Calculated properties

1. monoclinic TiGeN2O (Cc, No. 9), aluminum-for-germanium substitution (AlGe), 1 out of 6: r²SCAN lattice constant a 9.796 Å, b 5.986 Å, cell length c 5.267 Å, average distance from the dopant site to its 4 nearest neighbors 1.838 Å, relative variation of the volume per atom 0.423 %
2. monoclinic CaWO4 (C2/c, No. 15), vanadium-for-tungsten substitution, 1 out of 4: r²SCAN lattice constant a 7.395 Å, b 11.41 Å, cell length c 5.229 Å, average distance from the dopant site to its 4 nearest neighbors 1.727 Å, relative variation of the volume per atom -0.734 %
3. tetragonal Ti4MoCu3 (P4/mmm, No. 123): r²SCAN lattice constant a 3.134 Å, cell length c 12.02 Å
4. monoclinic MgNb2O6 (P21/c, No. 14): r²SCAN lattice constant a 5.229 Å, b 4.779 Å, cell length c 9.950 Å
5. tetragonal AgCu5P (P4/mmm, No. 123): r²SCAN lattice constant a 3.869 Å, cell length c 6.167 Å
6. monoclinic Rh2NiAl3 (P2/m, No. 10): r²SCAN (remark: doubtful: the cells may differ in a second way, such as a distortion that only some of them made, so their differences needn't come from the stated change) lattice constant a 4.209 Å, cell length c 6.501 Å
7. Fe3Sn (P63/mmc), V substituting for Sn, 1 in 6: GGA-PBEsol (remark: doubtful) lattice constant a 5.299 Å, cell length c 4.208 Å, average distance from the dopant site to its 12 nearest neighbors 2.608 Å, relative variation of the volume per atom -3.083 %
8. tetragonal CoPt2Ni2 (I4mm, No. 107), lead-for-platinum substitution (PbPt) (next to 4 Co, 4 Ni and 4 Pt), 1 out of 10: r²SCAN lattice constant a 2.704 Å, cell length c 17.80 Å, average distance from the dopant site to its 12 nearest neighbors 2.765 Å, relative variation of the volume per atom 2.571 %
9. HfCr3 (C2/m), Sc substituting for Hf (16-fold site), 1 in 9: r²SCAN lattice constant a 8.651 Å, b 4.995 Å, cell length c 8.329 Å, average distance from the dopant site to its 16 nearest neighbors 2.965 Å, relative variation of the volume per atom 0.024 %
10. tetragonal Ti5WRu4 (P4/mmm, No. 123): r²SCAN lattice constant a 3.072 Å, cell length c 15.60 Å, volumetric mass density 9.333 g cm⁻³, nearest-neighbor distance averaged over all atoms 2.662 Å, shortest interatomic distance 2.644 Å
11. orthorhombic Ca5Bi3O (Fmmm, No. 69), tungsten-for-bismuth substitution (WBi) (9-fold site), 1 out of 12: GGA-PBEsol lattice constant a 11.57 Å, b 11.67 Å, cell length c 14.60 Å, average distance from the dopant site to its 9 nearest neighbors 3.185 Å, relative variation of the volume per atom -1.082 %
12. Zn (R-3m), Cd substituting for Zn (site 1 of 2), 16.7% Cd: r²SCAN lattice constant a 2.891 Å, cell length c 19.41 Å, average distance from the dopant site to its 12 nearest neighbors 2.901 Å, relative variation of the volume per atom 9.908 %
13. Mo2BC (Cmcm), Si substituting for C, 1 in 8: r²SCAN lattice constant a 3.145 Å, b 17.54 Å, cell length c 3.098 Å, average distance from the dopant site to its 6 nearest neighbors 2.376 Å, relative variation of the volume per atom 3.357 %
14. orthorhombic NbTi3O8 (Pmm2, No. 25): r²SCAN lattice constant a 3.857 Å, b 6.069 Å, cell length c 8.923 Å
15. In2Al2P3As (Cm): r²SCAN lattice constant a 13.50 Å, b 4.052 Å, cell length c 7.017 Å
16. orthorhombic ordered CsCuS0.5Se0.5 (Amm2, No. 38): HSE lattice constant a 5.234 Å, b 5.448 Å, cell length c 15.27 Å, volumetric mass density 3.843 g cm⁻³, nearest-neighbor distance averaged over all atoms 2.657 Å, shortest interatomic distance 2.159 Å
17. trigonal Ga2AlAs2Sb (P3m1, No. 156): r²SCAN lattice constant a 4.113 Å, cell length c 20.38 Å
18. monoclinic Ag6ZnGa5 (C2/m, No. 12): r²SCAN lattice constant a 9.122 Å, b 8.963 Å, cell length c 5.029 Å, volumetric mass density 8.730 g cm⁻³, nearest-neighbor distance averaged over all atoms 2.792 Å, interaxial angle β in the conventional cell 100.9 °
19. MgAuIn (P-62m): r²SCAN lattice constant a 7.779 Å, cell length c 3.449 Å
20. hexagonal ordered Ba0.75Ca0.25 (P-6m2, No. 187): r²SCAN lattice constant a 4.353 Å, cell length c 14.43 Å, volumetric mass density 3.170 g cm⁻³, nearest-neighbor distance averaged over all atoms 4.297 Å, shortest interatomic distance 4.278 Å
21. hexagonal Ag2Sn (P-62m, No. 189), zinc-for-silver substitution (ZnAg) (13-fold site), 1 out of 18: r²SCAN lattice constant a 8.117 Å, cell length c 3.162 Å, average distance from the dopant site to its 13 nearest neighbors 3.128 Å, relative variation of the volume per atom 0.327 %
22. cubic FeIr3 (Pm-3m, No. 221), tin-for-iridium substitution (SnIr), 1 out of 24: r²SCAN lattice constant a 3.828 Å, average distance from the dopant site to its 12 nearest neighbors 2.767 Å, relative variation of the volume per atom 1.316 %
23. tetragonal KNaSmNbO5 (P4/nmm, No. 129): GGA-PBEsol lattice constant a 5.646 Å, cell length c 8.241 Å
24. tetragonal VPd2Ag (P4/mmm, No. 123): r²SCAN lattice constant a 2.781 Å, cell length c 7.747 Å, volumetric mass density 10.30 g cm⁻³, nearest-neighbor distance averaged over all atoms 2.675 Å, shortest interatomic distance 2.640 Å
25. trigonal TaB2 (P-3m1, No. 164), gallium-for-tantalum substitution (GaTa), 1 out of 18: r²SCAN lattice constant a 3.079 Å, cell length c 3.339 Å, average distance from the dopant site to its 12 nearest neighbors 2.428 Å, relative variation of the volume per atom 0.247 %
26. kagome-staircase Ni3V2O8: HSE lattice constant a 5.930 Å, b 11.38 Å, cell length c 8.235 Å; vs lab value: a = 5.928, b = 11.384, c = 8.241 Å (orthorhombic kagome staircase, 300 K, Cmca setting, powder XRD, on the paper's own axes)
27. tetragonal LiHg2AlSe4 (I-4, No. 82): r²SCAN lattice constant a 5.908 Å, cell length c 11.91 Å
28. TaSn2 (P3112): r²SCAN lattice constant a 5.369 Å, cell length c 7.409 Å
29. tetragonal ScZr4TiSi4 (P4/m, No. 83), nickel-for-silicon substitution (NiSi), 1 out of 16: r²SCAN lattice constant a 6.983 Å, cell length c 3.731 Å, average distance from the dopant site to its 9 nearest neighbors 2.726 Å, relative variation of the volume per atom -0.300 %
30. Bi2STeI2, freestanding sheet: r²SCAN lattice constant a 4.289 Å, b 7.568 Å, vertical distance between the top and bottom atoms 3.913 Å
31. tetragonal BeZnSn2As4 (I-4, No. 82), bismuth-for-tin substitution (BiSn) (site 1 of 2), 1 out of 10: r²SCAN lattice constant a 5.751 Å, cell length c 11.58 Å, average distance from the dopant site to its 4 nearest neighbors 2.793 Å, relative variation of the volume per atom 0.986 %
32. orthorhombic MoP2 (Cmc21, No. 36), ruthenium-for-molybdenum substitution (RuMo), 1 out of 12: r²SCAN lattice constant a 3.154 Å, b 11.18 Å, cell length c 5.003 Å, average distance from the dopant site to its 7 nearest neighbors 2.493 Å, relative variation of the volume per atom -0.386 %